Computed values

When Gd$_{2}$ZnP$_{3}$ [Pnma] is calculated with PBE+U, the lattice constant a is 7.136 angstrom, the b is 4.027 angstrom and the c is 17.48 angstrom. When NbTi3O8 [C222] (-1% biaxial strain in the (001) plane) is calculated with DFT (PBE), the lattice constant a is 5.411 angstrom, the b is 9.627 angstrom, the c is 5.528 angstrom, the ρ is 4.204 g/cm³, the mean distance to the closest neighbouring atom is 1.966 angstrom and the smallest first-neighbour distance of oxygen is 1.944 angstrom. We ran DFT (PBE) on Nb$_{3}$WO$_{8}$ [P2/m] and found that its lattice constant a is 4.983 angstrom, its b is 2.849 angstrom, its c is 9.978 angstrom, its ρ is 6.923 g/cm³, its mean distance to the closest neighbouring atom is 2.010 angstrom and its β (conventional cell) is 90.25 °. When Ta$_{3}$VSe$_{10}$ [Cm] is calculated with DFT (PBEsol), the lattice constant a is 12.30 angstrom, the b is 6.588 angstrom, the c is 10.94 angstrom, the ρ is 5.835 g/cm³, the mean distance to the closest neighbouring atom is 2.394 angstrom and the β (conventional cell) is 117.3 °. When titania [P6$_{2}$22] (at 6 GPa) is calculated with DFT (PBE), the lattice constant a is 5.570 angstrom, the c is 6.263 angstrom, the ρ is 2.364 g/cm³, the mean distance to the closest neighbouring atom is 1.795 angstrom and the mean bond length between the Ti site and its 4 nearest neighbours is 1.795 angstrom. In the lab, TiO2 (rutile, P42/mnm) at ambient pressure shows a density of 4.3 g/cm³. When ThRu$_{3}$Si$_{2}$ [P6/mmm] is calculated with DFT (PBEsol), the lattice constant a is 5.571 angstrom, the c is 3.592 angstrom, the ρ is 10.17 g/cm³ and the mean distance to the closest neighbouring atom is 2.545 angstrom. When Ga$_{2}$Al$_{2}$N$_{3}$As [Pm] is calculated with DFT (PBEsol), the lattice constant a is 5.450 angstrom, the b is 3.334 angstrom, the c is 5.832 angstrom, the ρ is 4.864 g/cm³, the mean distance to the closest neighbouring atom is 1.997 angstrom and the β (conventional cell) is 90.61 °. We ran PBE+D3(BJ) on ordered MoSe$_{0.5}$Te$_{1.5}$ [P3m1] (biaxially strained by -0.75% in the (0001) plane) and found that its lattice constant a is 3.414 angstrom, its c is 13.49 angstrom, its ρ is 7.972 g/cm³, its mean distance to the closest neighbouring atom is 2.653 angstrom, its smallest first-neighbour distance of tellurium is 2.702 angstrom and its largest Te–ligand distance in the first coordination shell is 2.714 angstrom. When ordered PbSe$_{0.5}$Te$_{0.5}$ [R-3m] is calculated with DFT (PBEsol), the lattice constant a is 4.435 angstrom, the c is 21.71 angstrom, the ρ is 8.363 g/cm³, the mean distance to the closest neighbouring atom is 3.102 angstrom, the smallest first-neighbour distance of lead is 3.068 angstrom and the largest Pb–ligand distance in the first coordination shell is 3.206 angstrom. We ran DFT (PBE) on Sc$_{2}$Co$_{7}$B$_{3}$ [P6/mmm] and found that its lattice constant a is 4.893 angstrom and its c is 12.67 angstrom. When LiHg$_{3}$ [P6$_{3}$/mmc] (biaxially strained by +2.4% in the (0001) plane) is calculated with DFT (PBEsol), the lattice constant a is 6.393 angstrom, the c is 4.644 angstrom, the ρ is 12.30 g/cm³, the mean distance to the closest neighbouring atom is 2.932 angstrom, the smallest first-neighbour distance of lithium is 2.932 angstrom and the largest Li–ligand distance in the first coordination shell is 3.197 angstrom. Experiment gives unstrained LiHg3 (Ni3Sn type, hexagonal, P63/mmc) a = 6.253, c = 4.804 Å. We ran DFT (PBEsol) on TiMoN$_{2}$ [P3m1] and found that its lattice constant a is 2.842 angstrom, its c is 16.48 angstrom, its ρ is 7.421 g/cm³, its mean distance to the closest neighbouring atom is 2.129 angstrom, its smallest first-neighbour distance of molybdenum is 2.163 angstrom and its largest Mo–ligand distance in the first coordination shell is 2.171 angstrom. When Ruddlesden–Popper potassium tetrafluoronickelate is calculated with DFT (PBE) (remark: not the ground state), the lattice constant a is 4.085 angstrom, the c is 13.21 angstrom, the ρ is 3.208 g/cm³ and the mean distance to the closest neighbouring atom is 2.213 angstrom. Measurements on it find a = 4.013, c = 13.088 Å (K2NiF4 type). When BaMnSb$_{2}$ [I-4m2] (at 8 GPa) is calculated with r2SCAN meta-GGA, the lattice constant a is 4.301 angstrom, the c is 23.12 angstrom, the ρ is 6.767 g/cm³ and the mean distance to the closest neighbouring atom is 2.953 angstrom. We ran DFT (PBEsol) on ordered GaP$_{0.5}$As$_{0.5}$ [Cm] (uniaxial strain ε = -1.5% along [100]) and found that its lattice constant a is 14.34 angstrom, its b is 3.922 angstrom, its c is 9.398 angstrom, its ρ is 4.808 g/cm³, its mean distance to the closest neighbouring atom is 2.373 angstrom and its smallest first-neighbour distance of phosphorus is 2.349 angstrom. We ran DFT (PBEsol) on GaAl2N3 [P3m1] and found that its lattice constant a is 3.136 angstrom, its c is 15.18 angstrom, its ρ is 4.258 g/cm³ and its mean distance to the closest neighbouring atom is 1.904 angstrom. We ran DFT (PBE) on Sb$_{5}$As$_{3}$ [R3m] and found that its lattice constant a is 8.349 angstrom, its c is 11.28 angstrom, its ρ is 6.098 g/cm³ and its mean distance to the closest neighbouring atom is 2.781 angstrom. We ran r2SCAN meta-GGA on Cd2ZnSeTe2 [Imm2] (+3% biaxial strain in the (100) plane) and found that its lattice constant a is 4.304 angstrom, its b is 4.578 angstrom, its c is 19.39 angstrom, its ρ is 5.426 g/cm³, its mean distance to the closest neighbouring atom is 2.701 angstrom and its smallest first-neighbour distance of selenium is 2.543 angstrom. When L12 MnZn$_{3}$ (FM ordering) is calculated with DFT (PBE), the lattice constant a is 3.805 angstrom, the ρ is 7.568 g/cm³ and the mean distance to the closest neighbouring atom is 2.691 angstrom. As measured, MnZn3 (Pm-3m) has a = 3.86 Å (diffraction). We ran DFT (PBE) on SnPbSi2Ge4 [Pm] and found that its lattice constant a is 7.343 angstrom, its b is 4.183 angstrom, its c is 13.90 angstrom, its ρ is 5.306 g/cm³, its mean distance to the closest neighbouring atom is 2.504 angstrom and its β (conventional cell) is 99.64 °. When Al$_{5}$GaAs$_{4}$Sb$_{2}$ [P1] (biaxially strained by +1% in the (100) plane) is calculated with DFT (PBE), the lattice constant a is 7.210 angstrom, the b is 7.296 angstrom, the c is 7.296 angstrom, the ρ is 3.977 g/cm³, the mean distance to the closest neighbouring atom is 2.524 angstrom and the smallest first-neighbour distance of arsenic is 2.493 angstrom. When In$_{4}$Al$_{2}$P$_{3}$As$_{3}$ [Pmm2] is calculated with DFT (PBEsol), the lattice constant a is 4.124 angstrom, the b is 4.141 angstrom, the c is 17.50 angstrom, the ρ is 4.615 g/cm³, the mean distance to the closest neighbouring atom is 2.497 angstrom and the smallest first-neighbour distance of phosphorus is 2.412 angstrom. When ordered Zr$_{0.6}$Ti$_{0.4}$N [C2/m] (biaxially strained by -3% in the (100) plane) is calculated with DFT (PBE), the lattice constant a is 9.995 angstrom, the b is 4.351 angstrom, the c is 6.848 angstrom, the ρ is 6.797 g/cm³, the mean distance to the closest neighbouring atom is 2.143 angstrom and the smallest first-neighbour distance of zirconium is 2.175 angstrom. When niobium pentafluoride [I4/m] is calculated with r2SCAN+D3(BJ) (remark: doubtful), the lattice constant a is 6.362 angstrom. When Y$_{4}$Ni$_{16}$B$_{3}$C [P-6m2] is calculated with DFT (PBE), the lattice constant a is 4.979 angstrom and the c is 13.79 angstrom. When ordered Ga$_{0.5}$Al$_{0.5}$P [P3m1] is calculated with DFT-LDA, the lattice constant a is 3.813 angstrom, the c is 6.281 angstrom, the ρ is 3.332 g/cm³, the mean distance to the closest neighbouring atom is 2.339 angstrom, the smallest first-neighbour distance of aluminum is 2.338 angstrom and the largest Al–ligand distance in the first coordination shell is 2.358 angstrom. When MnRuZn$_{3}$Sn$_{2}$ [Pnma] is calculated with DFT (PBE), the lattice constant a is 8.254 angstrom, the b is 4.239 angstrom and the c is 13.68 angstrom. When InNaO [P4/mmm] is calculated with DFT (PBE), the lattice constant a is 3.423 angstrom, the c is 4.498 angstrom, the ρ is 4.846 g/cm³ and the mean distance to the closest neighbouring atom is 2.306 angstrom. When Hf2W [Cmmm] (-1.2% uniaxial strain along [010]) is calculated with DFT (PBEsol), the lattice constant a is 3.322 angstrom, the b is 14.23 angstrom, the c is 4.788 angstrom, the ρ is 15.88 g/cm³, the mean distance to the closest neighbouring atom is 2.804 angstrom and the smallest first-neighbour distance of tungsten is 2.635 angstrom. We ran DFT (PBEsol) on AlCu [P-6m2] (uniaxial strain ε = -2% along [1-100]) and found that its lattice constant a is 2.726 angstrom, its c is 4.053 angstrom, its ρ is 5.674 g/cm³, its mean distance to the closest neighbouring atom is 2.566 angstrom, its smallest first-neighbour distance of aluminum is 2.566 angstrom and its largest Al–ligand distance in the first coordination shell is 2.792 angstrom. Experiment gives unstrained AlCu (η, C2/m) a density of 5.31 g/cm³. We ran DFT (PBEsol) on ordered SrZr$_{0.5}$Ti$_{0.5}$O$_{3}$ [P4/mmm] (at 4 GPa) and found that its lattice constant a is 4.006 angstrom, its c is 7.944 angstrom, its ρ is 5.346 g/cm³, its mean distance to the closest neighbouring atom is 2.119 angstrom, its smallest first-neighbour distance of titanium is 1.895 angstrom and its largest Ti–ligand distance in the first coordination shell is 2.003 angstrom. We ran DFT (PBE) on gallium vanadate [Pmc2$_{1}$] and found that its lattice constant a is 2.884 angstrom, its b is 4.891 angstrom, its c is 9.755 angstrom, its ρ is 4.457 g/cm³ and its mean distance to the closest neighbouring atom is 1.871 angstrom.